Simulation summary

[MACE-MPA-0 (machine-learned potential)] Sb2SeS2, sheet, +3% biaxial strain in its plane: E_strain = 6.597 meV atom⁻¹, mean in-plane 2D stress (positive = tensile) = 0.767 N/m
[DFT (PBEsol)] Ag7Cu intermetallic [#123], ε_biax = -1% in the (110) plane: DOS within ~0.2 eV of E_F = 0.273 states/eV per atom, E_strain = 1.526 meV atom⁻¹, mean in-plane stress σ_∥ (positive = tensile) = -1.508 GPa
[r2SCAN meta-GGA] Ru5RhAl6 intermetallic [#65]: ΔH_f = -0.82 eV/atom
[HSE06+D3(BJ)] C16H8S3 [#19]: computed E_gap = 3.58 eV
[r2SCAN meta-GGA] W2Mo2P5As3 [Cm], at 6 GPa: atomic volume = 15.1 Å³/atom
[HSE06 hybrid DFT] K2NiF4-type Ba2ZrO4, ε_[001] = +3%, uniaxial: a-axis lattice constant = 4.158 Å, c lattice constant = 13.82 Å, ρ = 5.973 g/cc, average nearest-neighbor distance = 2.284 Å, shortest O nearest-neighbour distance = 2.079 Å, longest O bond length in the first coordination shell = 2.139 Å; vs experiment: unstrained Ba2ZrO4 (I4/mmm): a = 4.205, c = 13.587 Å (diffraction)
[HSEsol] Hf3TaS5Te3 [#156]: DOS within ~0.4 eV of E_F = 0.264 states/eV per atom
[r2SCAN+rVV10] GeSe [#216], at a pressure of 2 GPa: atomic volume = 29.2 Å³/atom; vs experiment: GeSe (Pnma) at ambient pressure: volume = 22.91 Å³/atom (diffraction)
[vdW-DF3-opt2] Ir5GaAl4 [P4/mmm]: DOS within ~0.2 eV of E_F = 0.306 states/eV per atom
[WC] B2 CoAl [Pm-3m]: atomic volume = 11.4 Å³/atom
[v2-sregTM] EuZnSbF [#129], +0.75% [001]/[100] shear strain: net magnetic moment μ = 1.74 μB per atom
[HISS] Ir2Co3PtAl2 intermetallic [#47], ε_biax = +1% in the (001) plane: DOS within ~0.2 eV of E_F = 0.228 states/eV per atom, spin polarization around the Fermi energy = -23.38 %, maximum spin magnetic moment on a single atom = 2.185 μB
[r2SCAN meta-GGA] lanthanum indium calcium telluride LaInCaTe3 [#63]: atomic volume = 39.2 Å³/atom
[HSE06 hybrid DFT] Fe6Ga2Al intermetallic [#12]: net magnetic moment μ = 1.78 μB per atom
[r2SCAN meta-GGA] Pb3MoO6 [C2/m], -3% biaxial strain in the (001) plane, other dimensions held: CBM effective mass = 0.65 m_e
[r2SCAN+SOC] WNi5Al4 intermetallic [#123], ε_biax = +3% in the (001) plane: DOS within ~0.2 eV of E_F = 0.603 states/eV per atom